Computed values

Crystal	Symmetry	measured	Theory	Result
magnesium zinc oxide (MgZn3O4)	Pmc2_1	Mg0.25Zn0.75O (alloy, wurtzite, P63mc): band gap = 3.8 eV (film, 300 K, optical absorption)	r²SCANh	calculated least direct gap 2.70 eV; density 5.03 g/cm³; energy above competing phases 27 meV/atom
barium calcium vanadium oxide (Ba6Ca4V6O25)	P-3	-	DFT-HSE06	calculated least direct gap 4.05 eV
cesium lead titanium oxide (Cs2Pb2Ti2O7)	P-3m1	-	DFT-r2SCAN	calculated least direct gap 4.00 eV
tin tungsten oxide (Sn8W8O33)	P1	-	r²SCAN+U	calculated least direct gap 1.47 eV
Li2SiSe3	Cmc2_1	-	DFT-HSE06	calculated least direct gap 3.25 eV; calculated band gap with spin-orbit coupling 3.16 eV
barium titanium tin oxide (Ba2TiSnO6)	Fm-3m	-	DFT-HSE06	calculated least direct gap 4.63 eV; calculated band gap with spin-orbit coupling 4.57 eV; density 6.72 g/cm³; energy above competing phases -1 meV/atom
indium gallium oxide (In3GaO6)	Ia-3	-	DFT-r2SCAN	calculated least direct gap 1.85 eV
magnesium zinc selenide (MgZn4Se5)	I-4m2	-	DFT-HSE06	calculated least direct gap 2.65 eV; calculated band gap with spin-orbit coupling 2.51 eV
Ta2O5 (tantalum(V) oxide)	C2/m	Ta2O5 (Amm2): band gap = 4.0 eV (powder, diffuse reflectance)	DFT-HSE06	calculated least direct gap 4.20 eV
lithium bismuth selenide (Li7BiSe2)	C2/m	-	DFT-HSE06	calculated least direct gap 2.13 eV; calculated band gap with spin-orbit coupling 1.37 eV
Ge3As2Te6	P6_3mc	-	DFT-HSE06	calculated least direct gap 0.65 eV
2H-aluminium nitride	-	band gap = 6.0 eV (hexagonal)	DFT-HSE06	calculated least direct gap 5.63 eV
HgO (mercury oxide)	Pnma	density = 11.14 g/cm³ (293 K, red form)	DFT-HSE06	calculated least direct gap 3.20 eV; density 9.97 g/cm³
calcium beryllium antimonide (Ca2BeSb2)	I-42d	-	DFT-HSE06	calculated least direct gap 1.10 eV; calculated band gap with spin-orbit coupling 0.51 eV
alpha-tellurium(IV) oxide	P4_12_12	smallest direct gap = 3.79 eV (alpha-TeO2 (paratellurite), powder, diffuse reflectance spectroscopy)	DFT-HSE06	calculated least direct gap 4.22 eV
CoAsS (cobalt arsenic sulfide)	P2_13	CoAsS (cobaltite, Pca21): band gap = 0.75 eV (298 K)	DFT-HSE06	calculated least direct gap 2.09 eV; calculated band gap with spin-orbit coupling 1.72 eV
B2SO6	P2_1/c	-	DFT-HSE06	calculated least direct gap 8.52 eV
BiO(AsO4)	C2/c	-	DFT-HSE06	calculated least direct gap 2.42 eV; calculated band gap with spin-orbit coupling 2.45 eV
LiAlSi2N4	I-4	-	DFT-HSE06	calculated least direct gap 4.95 eV
Li2CuPO4	Pmn2_1	-	DFT-HSE06	calculated least direct gap 3.95 eV
RbSi5P3	Pmmn	-	DFT-HSE06	calculated least direct gap 0.91 eV
As2O5 (diarsenic pentoxide)	Pnma	As2O5 (amorphous): density = 4.32 g/cm³ (298 K)	DFT-HSE06	calculated least direct gap 2.95 eV; calculated band gap with spin-orbit coupling 2.95 eV; density 4.74 g/cm³; energy above competing phases 66 meV/atom
rubidium aluminum oxide (Rb3Al11O18)	P2_1/m	-	DFT-HSE06	calculated least direct gap 4.91 eV
Rh2Ge3O9	C2/c	-	DFT-HSE06	calculated least direct gap 2.98 eV